According to PBE, zirconium silicon selenide (ZrSiSe) in No. 129 has a mean atomic volume of 18.8 A^3/atom. In the lab, it shows a volume of 18.30 Å³/atom (diffraction).